compound  space group  case  method  remark  result  observed
ordered PbHf0.5Zr0.5O3  Fm-3m  -  GGA-PBEsol  -  mean electron mass 0.26 m_e  -
W4S3Se5  P3m1  +2% biaxial strain in the (0001) plane  PBE+D3(BJ)  -  mean electron mass 0.47 m_e  -
TaMo5  Cmmm  -1% biaxial strain in the (001) plane  MACE-MPA-0 (machine-learned potential)  -  energy relative to the unstrained cell 6.055 meV/atom; mean in-plane stress, positive in tension -6.106 GPa  -
GaN (gallium(III) nitride)  -  +3% equibiaxial strain in (0001), other strain components zero  HSE06@PBE  -  calculated smallest direct gap 2.688 eV  unstrained GaN (wurtzite, P63mc): band gap = 3.45 eV (298 K)
Mn2Fe2PtNi5  P4mm  -  r²SCAN+rVV10  -  net moment 1.75 μB/atom  -
AgNiPI  R3m  -  GGA-PBE  -  density of states within about 0.2 eV of the Fermi level 0.533 states/eV per atom; mean Fermi velocity 3.328 10⁵ m/s  -
TaSe2  -  sheet  WC  -  density of states within about 0.2 eV of the Fermi level 0.601 states/eV per atom  -
cubic BZO  Pm-3m  uniaxial strain ∥ [001]: +2.25%, transverse dimensions constant  r²SCAN  -  energy relative to the unstrained cell 6.569 meV/atom; uniaxial stress, positive in tension 6.429 GPa  -
RbCuVN2  P-4m2  -  RPBE  doubtful: it includes the strain energy of another functional's geometry  energy of formation -0.11 eV/atom  -
GaAl2  P-3m1  (0001) biaxial strain, ε = -2.4%  BLYP  doubtful  mean Fermi velocity 12.47 10⁵ m/s  -
ordered Mg0.2Zn0.8O  Cm  (100) biaxial strain, ε = +1%  rigid-ion Morse (force field)  -  volume 11.8 Å³/atom  -
Co2ZrSi2  I4/mmm  -  SevenNet-0 (machine-learned potential)  without LO-TO splitting  top optical phonon 452 cm-1  -
LaScO3  P3m1  -  SCAN  -  volume 13.8 Å³/atom  LaScO3 (Pnma): volume = 13.31 Å³/atom (diffraction)
Fe6PdPt  P4/mmm  -  EAM (force field)  -  bulk modulus 148 GPa  -
MnB2 (manganese diboride)  P6/mmm  -  CHGNet 0.3.0 (machine-learned potential)  not the ground state; without LO-TO splitting  top optical phonon 706 cm-1  -
ordered Hf0.5Ti0.5SSe  -  ultrathin sheet, +0.8% uniaxial strain along the shortest lattice vector  GGA-PBE  -  electron affinity 5.39 eV  -